## cesium metavanadate (CsVO3) (space group Pbcm, No. 57)
HSEsol results
theoretical Eg (direct): 4.88 eV

## β-triniobium octabromide
PBEsol results
cell length a: 7.027 angstrom
cell parameter along the c axis: 39.566 angstrom
lab value: a = 7.08, c = 38.975 Å (β)

## Ta3N5 (space group Cmcm)
revPBE+D3 results
cell length a: 3.883 angstrom
lattice constant b: 10.232 angstrom
cell parameter along the c axis: 10.258 angstrom
lab value: a = 3.886, b = 10.212, c = 10.262 Å (diffraction, on the paper's own axes)

## scheelite-type barium tungstate (space group I4_1/a, No. 88)
PBE+D3 results
theoretical Eg (direct): 4.75 eV

## Mn4Be3Si3O12S (space group P-43n, No. 218)
SCAN results
formation energy per atom: -2.6 eV per atom

## hexagonal close-packed thallium
PBE+D3 results
longitudinal velocity of sound: 1.94 km s⁻¹
transverse acoustic velocity: 0.816 km s⁻¹
Debye temperature (ΘD): 87.3 K
lab value: longitudinal speed of sound = 1630 m/s (hcp), transverse speed of sound = 480 m/s, Debye temperature = 78.5 K (compiled low-temperature limit)

## Cu2La (space group P6/mmm, No. 191)
MS2 results
formation energy per atom: -0.2 eV per atom

## rutile-type chromium dioxide
vdW-DF3-opt2 results
V/N: 9 Å3/atom
lab value: volume = 9.50 Å³/atom (diffraction)

## CsSbS2 (space group P21/c), on the r2SCAN+rVV10 structure
G₀W₀@PBE results
theoretical band-gap energy: 2.9 eV

## CrB-type niobium monoboride
LDA results
longitudinal velocity of sound: 8.60 km s⁻¹
transverse acoustic velocity: 5.26 km s⁻¹
Debye temperature (ΘD): 776 K
lab value: Debye temperature = 566 K (calorimetric, traces of Nb3B2, low-temperature specific heat)

## V4Ba3O13 (space group C2/c, No. 15)
B3LYP results
remark: it relaxed far from the starting structure
static k value: 10
lab value: static permittivity = 9.6 (polycrystal, microwave dielectric measurement)

## tetragonal CeC2 (space group I4/mmm)
LAK results
cell length a: 3.922 angstrom
cell parameter along the c axis: 6.509 angstrom
lab value: a = 3.87, c = 6.48 Å (C11, CaC2 type)

## calcium metavanadate (CaV2O6) (space group C2/m, No. 12)
HSE06+D3 results
formation energy per atom: -2.6 eV per atom
lab value: formation enthalpy = -2329 kJ/mol, or -2.682 eV/atom (298 K, Kubaschewski's thermochemical tables)

## eta-Ni3Ti (space group P6_3/mmc, No. 194)
vdW-DF3-opt2 results
bulk modulus: 204 GPa

## tugarinovite (molybdenum dioxide)
RPBE results
spin moment of molybdenum: 0.00 μ_B

## rock-salt AgCl (space group Fm-3m)
rVV10 results
bulk modulus: 51 GPa
lab value: bulk modulus = 44.2 GPa (single crystal, 298 K, from single-crystal elastic constants)

## Be2(BO3)(OH) (space group Pbca)
r2SCAN0 results
static k value: 5

## lillianite Bi2Pb3S6
rev-vdW-DF2 results
C33: 91.1 GPa
C44: 3.4 GPa
C66: 38.9 GPa

## CdCl2-type nickel chloride (space group R-3m, No. 166), structure from r2SCAN with the rVV10 vdW correction
HSE06 results
remark: on the structure from r²SCAN+rVV10, of the electrons alone, at long wavelengths
refractive index: 1.90
refractive index anisotropy (Δn): 0.229

## In5CoCe (space group P4/mmm, No. 123)
PBEsol results
bulk modulus: 78 GPa
lab value: bulk modulus = 72.8 GPa

## C15 LaPt2 (space group Fd-3m)
r2SCAN0 results
V/N: 20 Å3/atom
lab value: volume = 19.63 Å³/atom (diffraction)

## filled skutterudite Os4CeP12
revPBE results
bulk modulus: 170 GPa
lab value: bulk modulus = 150 GPa (filled skutterudite, LaFe4P12 type, x-ray diffraction)

## brannerite-type magnesium metavanadate
r2SCAN results
formation energy per atom: -2.7 eV per atom
lab value: formation enthalpy = -526.19 kcal/mol (298 K)

## YbNaP2S6 (space group P-1, No. 2)
PBE0 results
spin moment of ytterbium: 0.98 μ_B

## AlNb2C MAX phase
optB88-vdW results
remark: without LO-TO splitting
highest Γ-point phonon frequency: 624 cm-1

## rubidium tetrachloroaurate (RbAuCl4) (space group C2/c, No. 15), structure from r2SCAN with the rVV10 vdW correction
G₀W₀@r2SCAN results
theoretical band-gap energy: 4.4 eV
lab value: optical gap = 2.37 eV (layered ABX4 type, monoclinic, powder absorption spectroscopy)

## ferruccite (NaBF4) (space group Cmcm)
AM05 results
V/N: 13 Å3/atom
lab value: volume = 12.11 Å³/atom (diffraction)

## B2 nitinol (space group Pm-3m, No. 221)
optB88-vdW results
formation energy per atom: -0.4 eV per atom
lab value: formation enthalpy = -68 kJ/mol (B2)

## KTaO3 (space group Pm-3m)
rev-vdW-DF2 results
remark: without LO-TO splitting
highest Γ-point phonon frequency: 526 cm-1
lab value: highest zone-centre phonon = 546 cm⁻¹ (single crystal, 300 K, hyper-Raman scattering)

## Sr4V2O21Se6 (space group Fdd2, No. 43)
RPBE results
remark: it relaxed far from the starting structure
cell length a: 12.468 angstrom
lattice constant b: 27.026 angstrom
cell parameter along the c axis: 13.755 angstrom
lab value: a = 12.158, b = 25.161 Å (single crystal, 296 K, single-crystal X-ray diffraction, on the paper's own axes)

## In2SrAs2 (space group P6_3/mmc, No. 194)
LAK results
bulk modulus: 48 GPa

## rock-salt gadolinium nitride
r2SCAN+D4 results
V/N: 15 Å3/atom
lab value: volume = 15.62 Å³/atom (diffraction)